First-principles data

1. ordered Cd0.5Zn0.5Se (space group P3m1): HSE06@PBE calculated band gap E_g 1.62 eV; vs lab value: Cd0.5Zn0.5Se (alloy, F-43m): band gap = 2.1 eV (experimental value quoted from Adachi's 2009 compilation)
2. TiSn2S6, ultrathin sheet: HSE06 calculated band gap E_g 1.42 eV
3. ordered Ge0.5Si0.5O2 (space group Cmmm), (001) in-plane biaxial strain of +2%: HSE03 calculated band gap E_g 4.41 eV
4. YGaAl2N4 (space group P-42m): HSEsol calculated band gap E_g 3.05 eV
5. MgS (space group P63mc), pressure: 1.5 GPa: HSE06@PBE calculated band gap E_g 4.62 eV
6. MgCoO2 (space group R-3m): r²SCAN calculated band gap E_g 0.73 eV
7. Na3F2Cl (space group C2/c): HSE06@PBE calculated band gap E_g 6.44 eV
8. Ni5Au2 (space group C2/m), (001) in-plane biaxial strain of -1%: PBEsol calculated band gap E_g 0.00 eV
9. Cd5MnS5Se (space group P3m1), pressure: 0.5 GPa: r2SCAN+rVV10 calculated band gap E_g 0.84 eV
10. Sc2Sb2Te3 (space group R-3m): LDA calculated band gap E_g 0.00 eV
11. wurtzite AlP (space group P63mc): PBEsol+D3(BJ) calculated band gap E_g 1.85 eV; vs lab value: AlP (zincblende, F-43m): band gap = 2.45 eV (298 K, indirect)
12. BAl7N8 (space group Pm): GLLB-SC calculated band gap E_g 6.06 eV
13. rhombohedral AgBiSe2: PBE (remark: doubtful: the gap is so narrow that the bands may be crossed or inverted) calculated band gap E_g 0.09 eV; vs lab value: AgBiSe2 (P-3m1): band gap = 0.6 eV (at an unstated temperature)
14. wurtzite InP: mBJ calculated band gap E_g 1.49 eV; vs lab value: InP (wurtzite, P63mc): band gap = 1.49 eV (nanostructure, 10 K, transient Rayleigh scattering)
15. Ga4Al2P3As3 (space group Cm), +2% [010] uniaxial strain: HSE06@PBE calculated band gap E_g 1.53 eV
16. ordered Hf0.5Zr0.5SnO4 (space group Pmmm): PBE calculated band gap E_g 1.78 eV
17. ordered SnS0.5Se0.5 (space group Pmn21), (010) in-plane biaxial strain of +2%: GW (G0W0 from PBE) calculated band gap E_g 1.15 eV
18. Na4AgAlSn2 (space group C2/m), +1% [001] uniaxial strain: PBEsol calculated band gap E_g 0.00 eV
19. Ti2Ag (space group P63/mmc): PBE calculated band gap E_g 0.00 eV
20. ordered Ba0.5Sr0.5TiO3 (space group P4/mmm), constrained to the BaSrHf2O6 lattice: mBJ calculated band gap E_g 2.42 eV; vs lab value: Ba0.5Sr0.5TiO3 (alloy, Pm-3m): optical gap = 3.05 eV (film, spin-coated at 5500 rpm on Si(100), annealed 850 C, reflectance Tauc plot)
21. Nb2Ti3N5 (space group I4/mmm), +2% uniaxial strain along [100]: r²SCAN calculated band gap E_g 0.00 eV
22. HfZrVN3 (space group Imm2), -1% biaxial strain in the (001) plane: PBEsol calculated band gap E_g 0.00 eV
23. Ta2VC3 (space group C2/c), applied [100]–[010] shear of +3.38%: LDA calculated band gap E_g 0.00 eV
24. AlVO4 (space group P-421m), pressure: 4 GPa: PBEsol calculated band gap E_g 0.88 eV
25. Nb2C (space group P-3m1), +1.5% [11-20] uniaxial strain, lateral dimensions fixed: PBE calculated band gap E_g 0.00 eV; vs lab value: unstrained NbC0.5 (alloy, orthorhombic): band gap = 0 eV (a metal, no gap)
26. Al3B2P2As3 (space group R3m), (11-20) in-plane biaxial strain of -2%: AM05 calculated band gap E_g 0.44 eV
27. ordered Hf0.8Zr0.2Se2 (space group P-3m1), (0001) in-plane biaxial strain of -1.6%: HSE06@PBE calculated band gap E_g 0.94 eV
28. HfSiC2 (space group P3m1), +3% biaxial strain in the (0001) plane, other dimensions held: PW91 calculated band gap E_g 0.82 eV
29. perovskite KNiF3 (space group Pm-3m), +1.6% biaxial strain in the (001) plane: HSE06 (remark: doubtful) calculated band gap E_g 0.00 eV; vs lab value: unstrained KNiF3 (cubic perovskite, Pm-3m): band gap = 6.2 eV (approximate value)
30. Cu3In2GaSe6 (space group P-4m2), (001) in-plane biaxial strain of -1%: revPBE+D3(BJ) calculated band gap E_g 0.00 eV
31. Ge3Si11 (space group R3m), -1% [0001] uniaxial strain: LDA calculated band gap E_g 0.23 eV
32. KNaO8I2 (space group R-3m): PBEsol calculated band gap E_g 2.17 eV